DFT results

With PET-MAD-S 1.6 (machine-learned potential), we obtain for Ga2Al3N2As3 (R3m) (remark: without LO-TO splitting) a highest zone-center phonon frequency of 715 cm-1.

With AM05, we obtain for YAu2Tl (Fm-3m) (remark: without LO-TO splitting) a highest zone-center phonon frequency of 142 cm-1.

Calculations on hexagonal-diamond germanium (P6_3/mmc) (-2.4% biaxial strain in the (10-10) plane) with optB86b-vdW (remark: doubtful: the k-mesh, or the interpolation on it, may be too coarse; without LO-TO splitting) yield a highest zone-center phonon frequency of 287 cm-1. In experiments on unstrained Ge (4-layer polytype, P63/mmc), the highest zone-centre phonon is 299 cm⁻¹ (powder, Raman).

With DFT (PBEsol), we obtain for AlGaO3 (R3c) (+2% biaxial strain in the (11-20) plane) (remark: without LO-TO splitting) a highest zone-center phonon frequency of 685 cm-1.